{"compound": "BaTa2N4", "space_group": "Cc", "method": "r2SCAN", "remark": "without LO-TO splitting", "ω_max(Γ) [cm^-1]": 970}
{"compound": "FeB-type titanium monosilicide", "method": "r2SCAN", "remark": "without LO-TO splitting", "ω_max(Γ) [cm^-1]": 464}
{"compound": "CaMnOSe", "space_group": "Cmc21, no. 36", "method": "r2SCAN", "remark": "without LO-TO splitting", "ω_max(Γ) [cm^-1]": 528}
{"compound": "Ba2Cu2TeSeF2", "space_group": "P4mm", "method": "r2SCAN", "remark": "has imaginary modes; without LO-TO splitting", "ω_max(Γ) [cm^-1]": 262}
{"compound": "RbCr3S5", "space_group": "C2/m, no. 12", "method": "r2SCAN", "remark": "without LO-TO splitting", "ω_max(Γ) [cm^-1]": 376}
{"compound": "La2P3N7", "space_group": "C2/c, no. 15", "method": "r2SCAN", "remark": "without LO-TO splitting", "ω_max(Γ) [cm^-1]": 1079}
{"compound": "RbSeF5", "space_group": "Pnma", "method": "r2SCAN", "remark": "without LO-TO splitting", "ω_max(Γ) [cm^-1]": 659}
{"compound": "YFeW2O8", "space_group": "P-1, no. 2", "method": "r2SCAN+U", "remark": "without LO-TO splitting", "ω_max(Γ) [cm^-1]": 888}
{"compound": "MgHgTe2", "space_group": "Pmn21", "method": "r2SCAN+rVV10", "remark": "without LO-TO splitting", "ω_max(Γ) [cm^-1]": 269}
{"compound": "Ba4TiIrO8", "space_group": "Cmmm, no. 65", "method": "PBEsol+U", "remark": "has imaginary modes; without LO-TO splitting", "ω_max(Γ) [cm^-1]": 735}
{"compound": "orthorhombic plumbous fluoride", "method": "r2SCAN", "remark": "without LO-TO splitting", "ω_max(Γ) [cm^-1]": 357, "experiment": "PbF2 (Fm-3m): highest zone-centre phonon 257 cm⁻¹ (300 K, Raman scattering)"}
{"compound": "Mn2SiF8", "space_group": "C2/m, no. 12", "method": "r2SCAN+U", "remark": "has imaginary modes; without LO-TO splitting", "ω_max(Γ) [cm^-1]": 802}
{"compound": "BaCu2CrS4", "space_group": "I222, no. 23", "method": "r2SCAN", "remark": "has imaginary modes; without LO-TO splitting", "ω_max(Γ) [cm^-1]": 404}
{"compound": "Rb4K3Au3O2", "space_group": "Immm", "method": "r2SCAN", "remark": "without LO-TO splitting", "ω_max(Γ) [cm^-1]": 294}
{"compound": "NaTbO2", "space_group": "I41/amd, no. 141", "method": "r2SCAN", "remark": "without LO-TO splitting", "ω_max(Γ) [cm^-1]": 420}
{"compound": "zinc fluorotitanate", "space_group": "R-3, no. 148", "method": "r2SCAN", "remark": "without LO-TO splitting", "ω_max(Γ) [cm^-1]": 656}